crystal, symmetry, system, method, remark, result, measured
SnCuPF, "P4/mmm, tetragonal", -, PBE, -, D(E) averaged from about 0.2 eV below to about 0.2 eV above EF 0.153 states/eV per atom; avg. Fermi velocity vF 11.66 10⁵ m/s; Voigt–Reuss–Hill shear modulus 35.22 GPa; VRH Young's modulus 89.80 GPa; elastic constant C11 90.75 GPa; elastic constant C12 30.49 GPa, -
CeIr₅, "P6/mmm, hexagonal", -, r2SCAN+SOC, -, D(E) averaged from about 0.2 eV below to about 0.2 eV above EF 1.226 states/eV per atom, -
fluorite-type PtGa2, Fm-3m, -, PBEsol, -, D(E) averaged from about 0.2 eV below to about 0.2 eV above EF 0.419 states/eV per atom; avg. Fermi velocity vF 9.752 10⁵ m/s, -
LiAg7, Fm-3m, -, PBEsol, -, D(E) averaged from about 0.2 eV below to about 0.2 eV above EF 0.277 states/eV per atom, -
Gd2Pd2Pb, P4/mbm, -, r2SCAN, -, D(E) averaged from about 0.2 eV below to about 0.2 eV above EF 0.502 states/eV per atom; spin polarization around the Fermi energy 23.88 %; max. atomic spin moment ms 6.850 μB, -
bismuth iron oxide, "R3m, rhombohedral", -, r2SCAN, -, D(E) averaged from about 0.2 eV below to about 0.2 eV above EF 0.356 states/eV per atom; spin polarization around the Fermi energy -42.21 %; max. atomic spin moment ms 3.797 μB, "BiFeO3 (rhombohedrally distorted perovskite, R3c): ordered moment = 4.11 μB (single crystal, for Fe)"
Ca, Fm-3m, at 8 GPa, PBE, -, D(E) averaged from about 0.2 eV below to about 0.2 eV above EF 0.872 states/eV per atom; avg. Fermi velocity vF 2.661 10⁵ m/s; Voigt–Reuss–Hill shear modulus 11.32 GPa; VRH Young's modulus 31.05 GPa; elastic constant C11 44.85 GPa; elastic constant C12 38.09 GPa, "Ca (fcc, Fm-3m) at ambient pressure: Young's modulus = 20 GPa; Ca (α (A1), Fm-3m) at ambient pressure: shear modulus = 7.9 GPa (298 K)"
VHfS₂Se₂, -, "sheet, biaxially strained in plane by +1.5%", PBE, doubtful, D(E) averaged from about 0.2 eV below to about 0.2 eV above EF 0.514 states/eV per atom; max. atomic spin moment ms 1.183 μB; E(ε) − E(0) 3.679 meV per atom; average in-plane stress (tensile positive) 1.110 N/m, -
RhCo3, P-6m2, -, PBEsol, -, D(E) averaged from about 0.2 eV below to about 0.2 eV above EF 1.059 states/eV per atom; avg. Fermi velocity vF 3.147 10⁵ m/s; spin polarization around the Fermi energy -38.76 %; max. atomic spin moment ms 1.823 μB, -
V₂N₃, "P3̄m1, trigonal", -, PBEsol, -, D(E) averaged from about 0.2 eV below to about 0.2 eV above EF 0.471 states/eV per atom, -
hcp Nb, P63/mmc, -, RPBE, -, D(E) averaged from about 0.2 eV below to about 0.2 eV above EF 1.434 states/eV per atom; avg. Fermi velocity vF 4.602 10⁵ m/s; structural energy difference ΔE relative to the bcc phase 287.8 meV per atom, -
alpha-MgPd3, I4/mmm, -, LAK, -, D(E) averaged from about 0.2 eV below to about 0.2 eV above EF 0.795 states/eV per atom, -
Au3Ag2In2Sb3, C2/m, -, PBE, -, D(E) averaged from about 0.2 eV below to about 0.2 eV above EF 0.370 states/eV per atom, -
ScCu2, I4/mmm, -0.8% biaxial strain in the (001) plane, PBE, -, D(E) averaged from about 0.2 eV below to about 0.2 eV above EF 0.403 states/eV per atom; avg. Fermi velocity vF 4.911 10⁵ m/s; E(ε) − E(0) 0.902 meV per atom; average in-plane stress (tensile positive) -1.171 GPa, -
MoIn₄, "Immm, orthorhombic", -, WC, -, D(E) averaged from about 0.2 eV below to about 0.2 eV above EF 0.621 states/eV per atom; spin polarization around the Fermi energy -2.91 %; max. atomic spin moment ms 0.895 μB, -
ZrTiN₂, "P6̄m2, hexagonal", -, PBEsol, -, D(E) averaged from about 0.2 eV below to about 0.2 eV above EF 0.272 states/eV per atom, -
BaSrCrBiSe₆, "F4̄3m, cubic", -, LAK, -, D(E) averaged from about 0.2 eV below to about 0.2 eV above EF 0.717 states/eV per atom; spin polarization around the Fermi energy 11.62 %; max. atomic spin moment ms 2.989 μB, -
MoCoNiSi6, I4mm, -, PBEsol, -, D(E) averaged from about 0.2 eV below to about 0.2 eV above EF 0.320 states/eV per atom, -
Mn₆Cu₂CO, "P4/mmm, tetragonal", -, r2SCAN, -, D(E) averaged from about 0.2 eV below to about 0.2 eV above EF 0.315 states/eV per atom; spin polarization around the Fermi energy -15.57 %; max. atomic spin moment ms 3.584 μB, -
Heusler Co₂MnSb, -, -, WC, doubtful, D(E) averaged from about 0.2 eV below to about 0.2 eV above EF 0.491 states/eV per atom; spin polarization around the Fermi energy -8.97 %, -
MoTaS₄, "P6̄m2, hexagonal", -, rSCAN, -, D(E) averaged from about 0.2 eV below to about 0.2 eV above EF 0.375 states/eV per atom, -
Sc2AgSn, F-43m, on the lattice of Li2AgSn, PBE, -, D(E) averaged from about 0.2 eV below to about 0.2 eV above EF 1.847 states/eV per atom; avg. Fermi velocity vF 1.454 10⁵ m/s; Drude plasma energy ħω_p averaged over directions 3.107 eV; orientation-averaged ρλ product 8.883 10⁻¹⁶ Ω m², -
SrBi2, Cmcm, -, PBEsol, doubtful, D(E) averaged from about 0.2 eV below to about 0.2 eV above EF 0.394 states/eV per atom, -
titanium, "Im3̄m, cubic", -, PBE+SOC, -, D(E) averaged from about 0.2 eV below to about 0.2 eV above EF 2.320 states/eV per atom; avg. Fermi velocity vF 2.932 10⁵ m/s, -